Calculated properties

HSE06 gives a Pb atom occupying a Sn lattice site (PbSn) in Cu$_2$CdSnS$_2$Se$_2$ (C2, No. 5) (1 out of 4) (remark: doubtful) a calculated widest gap near the Fermi level of 0.688 eV. r2SCAN+rVV10+SOC predicts that a Si atom occupying an In lattice site (SiIn) (site 1 of 5) in In$_5$GaP$_5$As (Cm, No. 8) (1 out of 15) has a calculated widest gap near the Fermi level of 0.897 eV and a calculated gap between filled and empty levels of 0.000 eV. GW (G₀W₀@r2SCAN) gives tetragonal scheelite bismuth vanadate (I4$_1$/a, No. 88) a calculated widest gap near the Fermi level of 3.467 eV and a calculated gap between filled and empty levels of 3.467 eV. BLYP predicts that a B atom occupying a Si lattice site (BSi) (site 1 of 2) in delta′-strontium metasilicate (1 out of 8) has a calculated widest gap near the Fermi level of 4.153 eV and a calculated gap between filled and empty levels of 0.797 eV. PBEsol predicts that Zr$_3$GeO$_8$ (I$\bar{4}$2m, No. 121) has a calculated widest gap near the Fermi level of 4.037 eV and a calculated gap between filled and empty levels of 4.037 eV. HSE06 predicts that a Zr atom occupying a Mg lattice site (ZrMg) (4-fold site) in magnesium orthosilicate (Mg$_2$SiO$_4$) (Cmc2$_1$, No. 36) (1 out of 12) has a calculated widest gap near the Fermi level of 5.217 eV, a calculated gap between filled and empty levels of 0.722 eV, a net spin moment of the cell of 2 μB and a largest spin moment on one atom of 1.292 μB. As measured, undoped Mg2SiO4 (forsterite, Pnma) has a band gap of 8.7 eV (300 K, normal-incidence specular reflectance). HSE06+D3(BJ) predicts that In$_5$Ga$_3$Se$_4$S$_4$ (P1, No. 1) has a calculated widest gap near the Fermi level of 1.238 eV and a calculated gap between filled and empty levels of 1.238 eV. HSE06 gives Si substituting for S in GaS (R-3m) (1 in 14) (remark: doubtful) a calculated widest gap near the Fermi level of 0.953 eV. Measurements on GaS (3-layer polytype, R-3m) find a band gap of 2.55 eV (film, room-temperature photoluminescence). HSE06 gives a Si atom occupying an O lattice site (SiO) (next to 1 Sn and 2 Ti) in Sn$_2$TiO$_4$ (P4$_2$/mbc, No. 135) (1 out of 16) a calculated widest gap near the Fermi level of 1.253 eV and a calculated gap between filled and empty levels of 1.253 eV. When undoped Sn2TiO4 (P42/mbc) is measured, the band gap is 1.5 eV (powder, surface photovoltage spectroscopy). HSE06 predicts that a Sb atom occupying a Bi lattice site (SbBi) in bismuth orthoborate (BiBO$_3$) (P2$_1$/c, No. 14) (1 out of 8) has a calculated widest gap near the Fermi level of 4.385 eV and a calculated gap between filled and empty levels of 4.385 eV. HSE06 gives KGeVCl$_6$ (P312, No. 149) (remark: doubtful) a calculated widest gap near the Fermi level of 1.609 eV. rSCAN predicts that Sb substituting for S (4-fold site) in Ba2Cu3VS6 (C2/c) (1 in 12) has a calculated widest gap near the Fermi level of 0.478 eV and a calculated gap between filled and empty levels of 0.000 eV. HSE06 predicts that a Se atom occupying an As lattice site (SeAs) in FrK$_2$As (Fm$\bar{3}$m, No. 225) (1 out of 8) has a calculated widest gap near the Fermi level of 0.820 eV and a calculated gap between filled and empty levels of 0.000 eV. HSE06 predicts that an I atom occupying a Cl lattice site (ICl) (2-fold site) in K$_2$NaIrCl$_6$ (I4/m, No. 87) (1 out of 18) has a calculated widest gap near the Fermi level of 3.136 eV and a calculated gap between filled and empty levels of 3.136 eV. HSE06 predicts that In$_6$ReO$_{12}$ (R$\bar{3}$, No. 148) has a calculated widest gap near the Fermi level of 1.837 eV, a calculated gap between filled and empty levels of 1.234 eV and a largest spin moment on one atom of 0.807 μB. PBE0 predicts that HgP$_2$ (P4$_3$2$_1$2, No. 96) has a calculated widest gap near the Fermi level of 2.502 eV and a calculated gap between filled and empty levels of 2.502 eV.